WSi2N4 (space group R3m) was studied in DD-r2SCANH with spin-orbit coupling, where its DD-r2SCANH minimum direct gap minus fundamental gap equals 0.15 eV.

Within r2SCAN+D4, LaBiOSe2 (space group P4/nmm) is found to have a computed energy gap of 0.90 eV.

Within r2SCAN, KN3 (potassium azide) (space group P4/mmm) (remark: without LO-TO splitting) is found to have a top zone-centre optical mode of 2155 1/cm. Experimentally, KN3 (I4/mcm) has a highest zone-centre phonon of 2030 cm⁻¹ (powder, IR spectroscopy).

Zr2HCl2 (space group C2/m) was studied in r2SCAN, where its RMS Fermi velocity v_F,rms equals 4.72 10⁵ m/s and its r2SCAN plasma frequency anisotropy ω_p,max/ω_p,mid equals 1.4.

Within r2SCAN, BeAc2O4 (space group P21/c) is found to have a static relative permittivity of 35.5.

NbY4Te5 (space group I4/m) (wavelength: 633, thickness: 10) was studied in r2SCAN, from the optical spectrum, where its Drude plasma energy ħω_p equals 3.56 eV.

Within r2SCAN+rVV10, PdK6Te2 (space group P-62m) is found to have a frequency of the lowest-lying optical mode of 47 1/cm and a frequency of the highest optical mode at the Γ point (LO–TO splitting included) of 150 1/cm.

Li5Ba (space group P6/mmm) was studied in PBEsol, where its formation energy equals 0.02 eV atom⁻¹.